[DFT (r2SCAN)] Cs2LiAg3Cl4I2 (P1, #1) (remark: doubtful): hole mass (harmonic mean over directions) = 2.226 m_e
[DFT (r2SCAN)] Fe3Ni3Sb2As (P-6) (remark: not the ground state): density of states within about 0.2 eV of the Fermi level = 0.644 states/eV per atom, spin polarisation near the Fermi level = -28.52 %, largest spin moment on one atom = 2.920 μB
[optPBE-vdW] AuLaO2 (R-3m), on the lattice of AgLaO2 (remark: without LO-TO splitting): top optical phonon = 579 cm⁻¹
[PET-OMat-S (machine-learned potential)] V2Pt (Fmmm, #69), in the unit cell of V2Ni: lowest optical phonon at the zone centre (negative if imaginary) = 95.99 cm⁻¹
[PET-OMAD-S (machine-learned potential)] TiSi6C7 (R3m, #160): shear modulus (Hill average) = 122.1 GPa, Young's modulus (Hill average) = 304.8 GPa, elastic constant C11 = 424.1 GPa, elastic constant C12 = 109.0 GPa, elastic constant C13 = 69.84 GPa, elastic constant C33 = 473.6 GPa
[HSEsol+SOC] SrCaZrPbO6 (R3, #146), +0.8% uniaxial deformation along [1-100]: theoretical smallest direct gap = 4.023 eV
[hybrid DFT (HSE06)] SnO2 (I4/m), on the lattice of PbO2: theoretical smallest direct gap = 2.739 eV [measured: SnO2 (P42/mnm): band gap = 3.5 eV (n-type electrode)]
[rSCAN] ordered Mg0.75Hg0.25S (P-43m, #215), under biaxial strain of +1% in the (110) plane: theoretical band gap = 2.36 eV
[r2SCAN+D3(BJ)] ZrSn2S2Se4 (P3m1): volume = 25.0 Å³ per atom
[PBE0] elpasolite Cs2AgBiCl6, ε_biax = -2.4% in the (001) plane, all other strains zero: theoretical band gap = 3.37 eV [measured: unstrained Cs2AgBiCl6 (cubic double perovskite, Fm-3m): band gap = 2.77 eV (powder, optical absorption)]
[PET-OMAD-S (machine-learned potential)] LaRhH6 (R-3m) (remark: doubtful: it relaxed to a cell whose proportions differ from the given one's by over 8%): volume = 9.3 Å³ per atom
[DFT (PBEsol)] TiMo5Si4 (P4/mmm, #123): density of states within about 0.2 eV of the Fermi level = 0.881 states/eV per atom, shear modulus (Hill average) = 63.23 GPa, Young's modulus (Hill average) = 172.6 GPa, elastic constant C11 = 281.7 GPa, elastic constant C12 = 176.9 GPa, elastic constant C13 = 166.0 GPa
[rVV10] Ta3Si4 (I4/mmm, #139): density of states within about 0.2 eV of the Fermi level = 0.426 states/eV per atom
[DFT (LDA)] Rb3K3TeS2Se3 (R3, #146) (remark: doubtful: it includes the strain energy of another functional's geometry): energy of formation = -0.92 eV per atom
[r2SCAN+D4] InAl4SbAs4 (Imm2), at 6 GPa: lowest optical phonon at the zone centre (negative if imaginary) = 37.30 cm⁻¹
[rev-vdW-DF2] PbBr3 (C2/m, #12), +3.38% shear, axes [100] and [010]: lowest optical phonon at the zone centre (negative if imaginary) = 24.90 cm⁻¹
[Stillinger-Weber (force field)] Hg3Zn5S5Se3 (P3m1), +2.4% biaxial strain in the (0001) plane, other dimensions held: lowest optical phonon at the zone centre (negative if imaginary) = 19.34 cm⁻¹
[hybrid DFT (HSE06)] TiAl2Si2 (P-3m1, #164), in the unit cell of ScAl2Si2: density of states within about 0.2 eV of the Fermi level = 0.350 states/eV per atom
[PET-OMat-S (machine-learned potential)] hexagonal Pd2Ge, under biaxial strain of -2% in the (0001) plane: lowest optical phonon at the zone centre (negative if imaginary) = 49.72 cm⁻¹
[TASK] BeZn3STe3 (R3m, #160): theoretical band gap = 2.34 eV
[hybrid DFT (HSE06)] Ca4Ir2PdPtZn2 (Cm, #8): energy of formation = -0.64 eV per atom
[hybrid DFT (HSE06)] KLi2P (R-3m): theoretical smallest direct gap = 1.315 eV, hole mass (harmonic mean over directions) = 0.463 m_e
[MACE-MPA-0+D3(BJ) (machine-learned potential)] Al2ZnSnN4 (Pm, #6): lowest optical phonon at the zone centre (negative if imaginary) = 102.5 cm⁻¹
[optB88-vdW] Ag2Rh5 (I4/mmm), +3% uniaxial strain along [001]: density of states within about 0.2 eV of the Fermi level = 1.186 states/eV per atom